Within DFT-r2SCAN, CsTh2Te3 [P-3m1] is found to have a Wulff-averaged surface energy of 0.35 J/m², an area fraction of the dominant facet family in the Wulff shape of 82 %, a flatness of the Wulff polyhedron of 1.26, an elongation of the equilibrium crystal habit of 1, a Wadell sphericity of the Wulff polyhedron of 0.84 and an E_f of a 5 nm nanoparticle of -1.256 eV per atom.
Rb2CdZnH2Te2 [Pmc21] was studied in r²SCAN+rVV10, where its modulus of rigidity equals 15 GPa and its Young's modulus E equals 37 GPa.
Within r²SCAN+rVV10, Sc4ZrN5(105) surface [Immm] is found to have a surface formation energy of 1.67 J/m².
La2Be29Si4 [P321] was studied in DFT-r2SCAN, where its calculated VBM–CBM gap equals 0.00 eV.
Within DFT-r2SCAN, h-W2N3 is found to have a cell volume per atom of 11.5 Å³ per atom.
Nb2HgC [P-3m1] was studied in DFT-r2SCAN, where its modulus of rigidity equals 71 GPa and its Young's modulus E equals 185 GPa.
Ti4NiBi2 [I4/mcm] was studied in DFT-r2SCAN, where its theoretical density equals 8.16 g/cm3, its formation energy with respect to competing phases equals -45 meV per atom, its E_coh equals 4.33 eV per atom and its total density of states (TDOS) at E_F equals 0.41 per eV per atom.
LiGaO2 [Pmc2_1] was studied in r²SCAN+rVV10, where its modulus of rigidity equals 50 GPa and its Young's modulus E equals 129 GPa.
Within DFT-r2SCAN, ZrVCu4 [F-43m] is found to have a compression modulus of 146 GPa.
Cs4BaCaH8 [Cmmm] was studied in PBEsol ΔSCF, scaled to measurement (remark: in a strongly distorted host), where its estimated lowest 4f→5d absorption energy of Ce³⁺ equals 1.99 eV.
Ag3F4(0001) surface [R-3m] was studied in r²SCAN+rVV10, where its workfunction equals 6.84 eV.
Within DFT-r2SCAN, MgAl2Ta2WN6(310) surface [Cmcm] is found to have a surface formation energy of 2.52 J/m².
Within r²SCAN+rVV10, K3AgSe [Pnma] is found to have a compression modulus of 10 GPa.
Within DFT-r2SCAN, MgHfSi2O7 [Imma] is found to have a cell volume per atom of 9.0 Å³ per atom.
Within DFT-r2SCAN, a H interstitial in fluorite-type AuIn2 is found to have a net cell magnetic moment change ΔM for one added H atom of 0.00 Bohr magnetons.
Ag12Ti5SnS18 [P1] was studied in r²SCAN+rVV10, where its compression modulus equals 77 GPa.